First-principles data

Hf4ZrS6Se4 in P3m1 | LDA | computed band gap: 0.41 eV
ZnGaAlSe3Te in P1 | r2SCAN | lowest optical phonon at the zone centre (negative if imaginary): 74.39 cm⁻¹ | mean electronic relative permittivity: 6.641 | long-wavelength refractive index (mean over directions): 2.577
Sc2SbTe in R3m | PBEsol | resistivity times mean free path, ρλ (mean over directions): 19.79 10⁻¹⁶ Ω m² | resistivity times mean free path, ρλ (in the basal plane): 15.86 10⁻¹⁶ Ω m² | resistivity times mean free path, ρλ (along c): 39.21 10⁻¹⁶ Ω m² | Poisson's ratio (Hill average): 0.270 | longitudinal speed of sound in a polycrystal: 4.577 km/s | transverse speed of sound in a polycrystal: 2.568 km/s
Rb2SnBrI3 in Immm, on the lattice of Cs2SnBrI3 | r2SCAN | mean distance to the nearest neighbour: 3.281 Å | mean distance from the Rb site to its 9 nearest neighbours: 4.109 Å
Al3NPAs in P3m1 | WC | volume: 17.6 Å³ per atom
Pd6InSn in Fm-3m | r2SCAN | density of states within about 0.2 eV of the Fermi level: 0.587 states/eV per atom
vanadium disilicide (VSi2) in Cmcm, on the lattice of TiSi2 | HSEsol | computed band gap: 0.00 eV [lab value: unstrained VSi2 (P6222): band gap = 0 eV (a metal, no gap)]
Th2N2Se in P-3m1 | PBEsol | volume: 19.7 Å³ per atom
Ga3AlP2Sb2 in Cmm2, +3% uniaxial strain along [001] | SevenNet-0 (machine-learned potential) | volume: 25.0 Å³ per atom
YMoN3 in Ama2, +0.75% biaxial strain in the (010) plane | HSE06 | computed band gap: 1.99 eV
TiTaSb in I4/mmm | vdW-DF3-opt1 | density of states within about 0.2 eV of the Fermi level: 0.636 states/eV per atom
WSi3C4 in Amm2 | HSE06 | density of states within about 0.2 eV of the Fermi level: 0.133 states/eV per atom | shear modulus (Hill average): 128.6 GPa | Young's modulus (Hill average): 324.7 GPa | Poisson's ratio (Hill average): 0.263 | longitudinal speed of sound in a polycrystal: 8.195 km/s | transverse speed of sound in a polycrystal: 4.648 km/s
NiAs-type ScTe in P63/mmc, -2% biaxial strain in the (11-20) plane | HSE06 | computed band gap: 0.00 eV
AuCuZn in P3m1 | MACE-MPA-0 (machine-learned potential) | volume: 14.9 Å³ per atom
SrSn2Sb2 in C2/m | r2SCAN50 | volume: 32.1 Å³ per atom
InSb in Cmcm | PBEsol (remark: without LO-TO splitting) | highest zone-center phonon frequency: 134 cm⁻¹ [lab value: InSb (zinc blende, F-43m): highest zone-centre phonon = 180 cm⁻¹ (Raman spectroscopy)]
Ta3Rh in Fm-3m | MS0 | density of states within about 0.2 eV of the Fermi level: 0.438 states/eV per atom | mean Fermi velocity: 3.852 10⁵ m/s
barium indium oxide (Ba2In2O5) in I-42m | r2SCAN | formation energy: -2.25 eV per atom
GeSi5 in P3m1, at 1 GPa | M11 | computed smallest direct gap: 6.261 eV
Pb2SSe in I4_1/amd | DSH | computed smallest direct gap: 0.571 eV [lab value: PbS0.5Se0.5 (alloy, Fm-3m): band gap = 0.33 eV (300 K)]
NbMo3Pd8 in C2/m | PET-OMat-S (machine-learned potential) | shear modulus (Hill average): 82.88 GPa | Young's modulus (Hill average): 218.0 GPa | Poisson's ratio (Hill average): 0.315 | longitudinal speed of sound in a polycrystal: 5.257 km/s | transverse speed of sound in a polycrystal: 2.730 km/s | elastic Debye temperature: 366.2 K
LiAuF4 in I4/mcm | HSE06 | computed band gap: 4.16 eV
wurtzite gallium monophosphide in P6_3mc, at 2 GPa | TASK | computed smallest direct gap: 2.335 eV [lab value: GaP (P63mc): band gap = 2.19 eV (nanostructure, film, 10 K, photoluminescence excitation)]
V4Ga2CN in P-3m1 | WC (remark: doubtful: it includes the strain energy of another functional's geometry) | formation energy: -0.72 eV per atom